Within r2SCAN+rVV10, ScBN2 [P-6m2] (same cell size and shape as AlBN2) is found to have a density of states within about 0.2 eV of the Fermi energy of 0.362 states/eV per atom and a ⟨v_F⟩ of 2.637 10⁵ m/s.
Within PBE+D3(BJ)-ATM, alpha-cristobalite SiO2 [P41212] (at 3 GPa) is found to have an average volume per atom of 12.3 Å^3/atom. In the lab, SiO2 (P41212) at ambient pressure shows a volume of 14.40 Å³/atom (338 K, diffraction).
GaN [P63/mmc] was studied in rev-vdW-DF2, where its average volume per atom equals 15.8 Å^3/atom. Experimentally, GaN (P63mc) has a volume of 11.52 Å³/atom (diffraction).
An ultrathin sheet of ordered Sn0.5Ge0.5S was studied in RPBE (remark: doubtful: it relaxed to a cell whose proportions differ from the given one's by over 8%), where its ionization energy equals 5.25 eV.
Within DFT-PBE, a sheet of ZrSnS2Se2 (remark: without LO-TO splitting) is found to have a maximum zone-center phonon frequency (no LO-TO splitting) of 307 1/cm.
A sheet of Ge2SSe was studied in revPBE (remark: doubtful: it relaxed to a cell whose proportions differ from the given one's by over 8%), where its CBM depth below vacuum equals 3.28 eV.
Within DFT-PBEsol, CaYbMg4Bi4 [C2/m] (same cell size and shape as SrYbMg4Bi4) (remark: 4f levels left out) is found to have an orientationally averaged effective hole mass (harmonic average) of 0.080 m_e.
TiNbRu4Al2 [R-3m] was studied in DFT (r2SCAN) (remark: doubtful: it includes the strain energy of another functional's geometry), where its ΔH_f equals -0.80 eV per atom.
Eu3Pd20As6 [Fm-3m] was studied in PBE+U, where its cell parameter a equals 12.67 Å.
Ti3VO8 [P-4m2] (under 7.5 GPa) was studied in DFT-PBEsol, where its density of states within about 0.4 eV of the Fermi energy equals 0.236 states/eV per atom, its spin polarization near E_F equals 77.89 % and its highest spin moment of any atom equals 0.871 Bohr magnetons.
In2Ga3AlSb6 [P3m1] (biaxially strained by +0.5% in the (0001) plane) was studied in DFT (r2SCAN), where its cell parameter a equals 4.449 Å, its density equals 5.294 g/cm³, its mean nearest-neighbour (NN) spacing equals 2.697 Å, its minimum distance from Al to its nearest neighbors equals 2.676 Å and its distance from Al to its farthest first-shell neighbor equals 2.706 Å.
Within PET-MAD-S 1.6 (machine-learned potential), In3GaN3As [Pm] (ε_[100] = -2.4%, uniaxial) is found to have an average volume per atom of 16.9 Å^3/atom.
In3NSb2 [P3m1] was studied in DFT (r2SCAN), where its density of states within about 0.2 eV of the Fermi energy equals 0.208 states/eV per atom.
PbSiO3 [Pm-3m] (on the lattice of PbGeO3) was studied in PET-OMAD-S (machine-learned potential) (remark: without LO-TO splitting), where its maximum zone-center phonon frequency (no LO-TO splitting) equals 436 1/cm.
KIn2CSb [P4mm] was studied in WC (remark: doubtful), where its density of states within about 0.2 eV of the Fermi energy equals 0.296 states/eV per atom.
MoFeGa2Ge2 [P-4m2] was studied in PET-OMat-S (machine-learned potential), where its average volume per atom equals 16.1 Å^3/atom.
Within MACE-MPA-0+D3(BJ) (machine-learned potential), HfZrGe2O8 [I-4] (remark: without LO-TO splitting) is found to have a maximum zone-center phonon frequency (no LO-TO splitting) of 743 1/cm.
Na2YTe2F [Cmmm] was studied in HSE06@PBE, where its theoretical direct band gap equals 2.117 eV.
Within DFT (LDA), ordered InSb0.75P0.25 [P-43m] is found to have a H_V (empirical estimate) of 3.550 GPa, a longitudinal sound velocity v_l (polycrystalline) of 3.804 km s⁻¹, a shear sound speed (polycrystalline) of 2.031 km s⁻¹ and a θ_D from the mean sound velocity of 214.7 K.
YSc2AlN4 [C2/m] (biaxially strained by -1% in the (100) plane) was studied in DFT-PBE, where its distance from Y to its farthest first-shell neighbor equals 2.335 Å and its strain along the (100) plane normal equals 0.467 %.
Zn2Sn3O8 [P63mc] (under biaxial strain of -3% in the (0001) plane, other dimensions fixed) was studied in HSE06@PBE, where its theoretical energy band gap equals 3.67 eV.
anti-Ruddlesden–Popper Ca4As2O was studied in DFT-PBEsol, where its cell parameter a equals 4.509 Å, its cell parameter along the c axis equals 15.28 Å, its density equals 3.488 g/cm³, its mean nearest-neighbour (NN) spacing equals 2.551 Å, its minimum distance from O to its nearest neighbors equals 2.254 Å and its distance from O to its farthest first-shell neighbor equals 2.254 Å. Experimentally, Ca4As2O (I4/mmm) has a = 4.537 Å.
Within PET-OMat-S (machine-learned potential), wurtzite AlN [P63mc] (+0.8% uniaxial strain along [0001]) is found to have a lowest ω_opt(Γ) (< 0 if imaginary) of 233.4 1/cm.
IrPtCoAl3 [P4mm] (ε_[100] = +1.6%, uniaxial) was studied in DFT-PBEsol, where its average volume per atom equals 13.1 Å^3/atom.
Within PET-OMat-S (machine-learned potential), Fe3CoB4 [Pm] (-1% uniaxial strain along [001]) is found to have a strain energy of 0.679 meV atom⁻¹ and a tension-positive uniaxial stress of -2.737 GPa.
Lu2AuAlSe5 [P3m1] was studied in DFT-PBEsol, where its density of states within about 0.2 eV of the Fermi energy equals 0.155 states/eV per atom.
Within MS2, WVS4 [P-6m2] is found to have a density of states within about 0.2 eV of the Fermi energy of 0.149 states/eV per atom, a spin polarization near E_F of -56.16 % and a highest spin moment of any atom of 0.850 Bohr magnetons.
Within DFT (r2SCAN), YIrC2 [Amm2] is found to have an average volume per atom of 13.6 Å^3/atom.
Within PET-MAD-S 1.6 (machine-learned potential), PdSe [P63/mmc] is found to have a lowest ω_opt(Γ) (< 0 if imaginary) of 82.82 1/cm.
Within PBE+U, cubic perovskite KNiF3 [Pm-3m] (ε_[110] = +2.4%, uniaxial) (remark: doubtful) is found to have an orientationally averaged effective hole mass (harmonic average) of 6.240 m_e.
Within MACE-MPA-0 (machine-learned potential), Pd4GeV [P-6m2] is found to have a VRH shear modulus G of 28.40 GPa, a Hill Young's modulus E_H of 80.17 GPa, an elastic stiffness coefficient c11 of 206.9 GPa, an elastic stiffness coefficient c12 of 163.4 GPa, an elastic stiffness coefficient c13 of 96.29 GPa and an elastic stiffness coefficient c33 of 236.6 GPa.
Si2GeN4 [P21/m] (biaxially strained by -2.4% in the (100) plane) was studied in DFT-PBEsol, where its distance from Si to its farthest first-shell neighbor equals 1.734 Å and its strain along the (100) plane normal equals 1.845 %.